Calculated properties

formula; space group; case; method; remark; result; measured
Ga5AlN5P; P3m1; at 4 GPa; DFT-PBEsol; -; "lattice constant a 3.232 Å; lattice constant c 16.10 Å; density 5.432 g/cm³; mean distance to the nearest neighbour 1.956 Å; shortest distance from P to its first shell of neighbours 2.199 Å; longest distance from P to its first shell of neighbours 2.333 Å"; -
Li2Mn3C2; Pbam; -; DFT-PBE; -; "lattice constant a 5.445 Å; lattice constant b 8.735 Å; lattice constant c 2.677 Å"; -
Au4CuAgSn6; P3m1; +0.5% uniaxial strain along [0001]; DFT-PBEsol; -; "lattice constant a 4.292 Å; lattice constant c 16.40 Å; density 10.61 g/cm³; mean distance to the nearest neighbour 2.750 Å; shortest distance from Au to its first shell of neighbours 2.588 Å; longest distance from Au to its first shell of neighbours 2.857 Å"; -
Ag3Cu3Sn2; Pmm2; -; DFT-r2SCAN; -; "lattice constant a 4.512 Å; lattice constant b 5.888 Å; lattice constant c 4.998 Å; density 9.399 g/cm³; mean distance to the nearest neighbour 2.761 Å; shortest distance from Sn to its first shell of neighbours 2.766 Å"; -
K2Ag2SeTe; P4mm; biaxial ε∥ = +2%, (001) plane; DFT-PBEsol; -; "lattice constant a 4.666 Å; lattice constant c 7.603 Å; density 5.021 g/cm³; mean distance to the nearest neighbour 3.005 Å; shortest distance from Se to its first shell of neighbours 2.809 Å; longest distance from Se to its first shell of neighbours 2.809 Å"; -
ZnIn5; R32; -; DFT-r2SCAN; -; "lattice constant a 5.631 Å; lattice constant c 16.22 Å; density 7.152 g/cm³; mean distance to the nearest neighbour 3.234 Å; shortest distance from In to its first shell of neighbours 3.217 Å; longest distance from In to its first shell of neighbours 3.321 Å"; -
Ti6AlSiC4; P-6m2; -; DFT-PBEsol; -; "lattice constant a 3.049 Å; lattice constant c 18.03 Å; density 4.467 g/cm³; mean distance to the nearest neighbour 2.202 Å"; Ti3Si0.5Al0.5C2 (alloy, P63/mmc): density = 4.35 g/cm³ (polycrystal, 298 K)
VWS2Se2; -; 2D form, uniaxial ΔL/L0 = +4% along the in-plane direction orthogonal to a shortest lattice vector; DFT-PBEsol; -; "lattice constant a 3.187 Å; lattice constant b 5.806 Å; mean distance to the nearest neighbour 2.403 Å; height between the outermost atoms 3.103 Å; shortest distance from W to its first shell of neighbours 2.389 Å; longest distance from W to its first shell of neighbours 2.544 Å"; -
TaCo3; R-3m; -; DFT-PBE; -; "lattice constant a 5.154 Å; lattice constant c 18.74 Å; density 12.40 g/cm³; mean distance to the nearest neighbour 2.490 Å; shortest distance from Co to its first shell of neighbours 2.433 Å; longest distance from Co to its first shell of neighbours 2.721 Å"; "a = 5.186, c = 18.87 Å (diffraction); TaCo3 (α, Cu3Au type, Pm-3m): density = 12.25 g/cm³ (X-ray density, metastable phase, X-ray diffraction)"
ZrMnAuIn; P4mm; -; DFT-PBE; -; "lattice constant a 3.461 Å; lattice constant c 6.415 Å; density 9.897 g/cm³; mean distance to the nearest neighbour 2.886 Å; shortest distance from In to its first shell of neighbours 2.930 Å; longest distance from In to its first shell of neighbours 3.461 Å"; -
Ba2HfRuO6; P4/mmm; -; DFT-r2SCAN; not the ground state; "lattice constant a 4.095 Å; lattice constant c 8.181 Å; density 7.869 g/cm³; mean distance to the nearest neighbour 2.196 Å; shortest distance from Ba to its first shell of neighbours 2.851 Å; longest distance from Ba to its first shell of neighbours 2.938 Å"; -
Ga5AlP6; C222; +2.4% biaxial strain in the (001) plane; DFT-r2SCAN; -; "lattice constant a 5.588 Å; lattice constant b 16.76 Å; lattice constant c 5.340 Å; density 3.728 g/cm³; mean distance to the nearest neighbour 2.383 Å; shortest distance from Ga to its first shell of neighbours 2.382 Å"; -
LaCeO3; P3m1; +2.4% biaxial strain in the (0001) plane; DFT-PBEsol; -; "lattice constant a 3.944 Å; lattice constant c 5.821 Å; density 6.925 g/cm³; mean distance to the nearest neighbour 2.387 Å; shortest distance from La to its first shell of neighbours 2.378 Å; longest distance from La to its first shell of neighbours 2.676 Å"; -
ordered Mg0.5Zn0.5; Pmma; -; DFT-PBE; -; "lattice constant a 4.669 Å; lattice constant b 3.133 Å; lattice constant c 4.919 Å; density 4.140 g/cm³; mean distance to the nearest neighbour 2.848 Å"; -
ZnTiCl6; R-3; -; DFT-PBEsol; -; "lattice constant a 6.005 Å; lattice constant c 16.28 Å; density 3.193 g/cm³; mean distance to the nearest neighbour 2.349 Å"; -
rock-salt calcium sulfide; -; -; DFT-PBE; -; "lattice constant a 5.717 Å; density 2.565 g/cm³; mean distance to the nearest neighbour 2.858 Å"; a = 5.69 Å (powder, X-ray diffraction), density = 2.58 g/cm³ (oldhamite, 298 K)
GdNd8Ir6; R-3; -; PBE+U; -; "lattice constant a 8.838 Å; lattice constant c 17.17 Å"; -
Nb2CoAlS2; Pm; -; DFT-PBE; -; "lattice constant a 5.027 Å; lattice constant b 3.346 Å; lattice constant c 5.922 Å; density 6.059 g/cm³; mean distance to the nearest neighbour 2.347 Å; β of the conventional cell 112.5 °"; -
ordered Mg0.6Zn0.4S; Immm; uniaxial strain ∥ [010]: -1%; DFT-PBEsol; -; "lattice constant a 3.629 Å; lattice constant b 5.071 Å; lattice constant c 18.12 Å; density 3.626 g/cm³; mean distance to the nearest neighbour 2.523 Å; shortest distance from Mg to its first shell of neighbours 2.535 Å"; -
CrF3 (chromium(III) fluoride); R-3c; ferromagnetic configuration; DFT-PBEsol; -; "lattice constant a 4.903 Å; lattice constant c 13.24 Å; density 3.940 g/cm³; mean distance to the nearest neighbour 1.909 Å"; "CrF3 (R-3c): density = 3.8 g/cm³ (288 to 298 K); CrF3 (VF3 type, R-3c): a = 4.989, c = 13.219 Å"
Gd8CoHg3; P63mc; -; PBE+U; -; "lattice constant a 10.33 Å; lattice constant c 7.215 Å"; -
CuPt-ordered Ga0.5Al0.5As; -; -; DFT-PBEsol; -; "lattice constant a 4.023 Å; lattice constant c 19.70 Å; density 4.450 g/cm³; mean distance to the nearest neighbour 2.461 Å; shortest distance from Ga to its first shell of neighbours 2.466 Å; longest distance from Ga to its first shell of neighbours 2.467 Å"; -
Ir3Co5; Fmm2; -1.2% biaxial strain in the (100) plane; DFT-PBEsol; -; "lattice constant a 5.244 Å; lattice constant b 8.198 Å; lattice constant c 8.747 Å; density 15.39 g/cm³; mean distance to the nearest neighbour 2.497 Å; shortest distance from Ir to its first shell of neighbours 2.481 Å"; -
Ti3ScN; Pm-3m; at 1.5 gigapascals; DFT-PBEsol; -; "lattice constant a 4.184 Å; density 4.592 g/cm³; mean distance to the nearest neighbour 2.265 Å; mean distance from the Sc site to its 12 nearest neighbours 2.959 Å"; -